PBEsol run on trigonal Sn3SiGe5C9 [#157], +2% (0001) biaxial strain finished: mean electron mass = 0.33 m_e
MACE-MPA-0 (machine-learned potential) run on orthorhombic NbTi3O8 [#21] finished: volume = 12.3 Å³/atom
MS2 run on B2 PdMn (remark: not the ground state) finished: density of states within about 0.2 eV of the Fermi level = 0.496 states/eV per atom, mean Fermi velocity = 6.790 10⁵ m/s, spin polarisation near the Fermi level = -36.81 %, largest spin moment on one atom = 3.957 μB; vs measured: PdMn (CuAuI type, P4/mmm): ordered moment = 4.4 μB (for Mn, 298 K, neutron diffraction)
LDA run on cubic NbGe [#225] finished: density of states within about 0.2 eV of the Fermi level = 0.717 states/eV per atom, mean Fermi velocity = 4.950 10⁵ m/s, shear modulus (Hill average) = 61.37 GPa, Young's modulus (Hill average) = 163.7 GPa, elastic constant C11 = 394.8 GPa, elastic constant C12 = 49.21 GPa
MACE-MPA-0 (machine-learned potential) run on Ge3Si3N8 [P-6], at 10 GPa finished: volume = 11.1 Å³/atom
PBEsol run on monoclinic Cs2N2O3S3 [#6] (remark: doubtful) finished: mean electron mass = 1.32 m_e
HSE06@PBE run on monoclinic Ga3AlAs3Sb [#8], under uniaxial strain of -1.6% in the [001] direction finished: theoretical smallest direct gap = 1.127 eV
PBEsol run on beta-molybdenum digermanide, [100]–[001] shear strain: +3.6% finished: density of states within about 0.2 eV of the Fermi level = 0.234 states/eV per atom, mean Fermi velocity = 4.028 10⁵ m/s
PBE run on orthorhombic YSc2In2N5 [#38] (remark: doubtful: it includes the strain energy of another functional's geometry) finished: energy of formation = -0.91 eV/atom
PBE run on rutile germanium oxide [#136] finished: volume = 9.8 Å³/atom; vs measured: volume = 9.20 Å³/atom (diffraction)
PBE+D3(BJ) run on orthorhombic ordered AlSb0.5As0.5 [#31] finished: hole mass (harmonic mean over directions) = 0.338 m_e
PBEsol run on rhombohedral tricalcium tungstate [#148], at a pressure of 16 GPa finished: volume = 12.4 Å³/atom; vs measured: Ca3WO6 (P21/c) at ambient pressure: volume = 12.91 Å³/atom (diffraction)
PBE run on Ni3N [P6322], +2% biaxial strain in the (0001) plane, other dimensions held finished: theoretical band gap = 0.00 eV
PET-MAD-S 1.6+D3(BJ) (machine-learned potential) run on orthorhombic IrPS [#31] finished: energy of formation = -0.89 eV/atom
PBE run on hexagonal TaFe6Si6 [#191] (remark: not the ground state) finished: volume = 12.2 Å³/atom
MACE-MPA-0 (machine-learned potential) run on orthorhombic Cu2NiO4 [#74], -1% (001) biaxial strain (remark: doubtful: it relaxed to a cell whose proportions differ from the given one's by over 8%) finished: volume = 10.1 Å³/atom
PBE run on tetragonal NaLiTe [#129] finished: elastic constant C33 = 39.92 GPa, elastic constant C44 = 14.33 GPa, Poisson's ratio (Hill average) = 0.248, longitudinal speed of sound in a polycrystal = 3.523 km/s, transverse speed of sound in a polycrystal = 2.039 km/s, elastic Debye temperature = 229.4 K
r2SCAN run on SrGa2 [P6/mmm], -1.5% uniaxial strain along [1-100] finished: lowest optical phonon at the zone centre (negative if imaginary) = 74.89 cm⁻¹
PET-OMat-S (machine-learned potential) run on orthorhombic ordered In0.25Al0.75 [#65] (remark: doubtful: it relaxed to a cell whose proportions differ from the given one's by over 8%) finished: lowest optical phonon at the zone centre (negative if imaginary) = 53.11 cm⁻¹
PBEsol run on tetragonal dimolybdenum nitride, -3% (001) biaxial strain finished: volume = 11.4 Å³/atom; vs measured: unstrained Mo2N (I41/amd): volume = 11.76 Å³/atom (diffraction)
PBE run on hexagonal WO3 [P6/mmm] finished: shear modulus (Hill average) = 112.5 GPa, Young's modulus (Hill average) = 278.4 GPa, elastic constant C11 = 371.9 GPa, elastic constant C12 = 86.80 GPa, elastic constant C13 = 31.13 GPa
PBE run on BaTiTe2H2 [Pmm2], +2.25% biaxial strain in the (100) plane finished: lattice constant a = 3.805 Å, lattice constant b = 4.295 Å, lattice constant c = 7.756 Å, density = 5.795 g/cm³, mean distance to the nearest neighbour = 2.374 Å, shortest distance from H to its first shell of neighbours = 1.814 Å
LDA run on rhombohedral silver indium oxide [#166] finished: energy of formation = -1.18 eV/atom
rev-vdW-DF2 run on WCoPtNi [Pmmm] (remark: doubtful: it includes the strain energy of another functional's geometry) finished: energy of formation = -0.05 eV/atom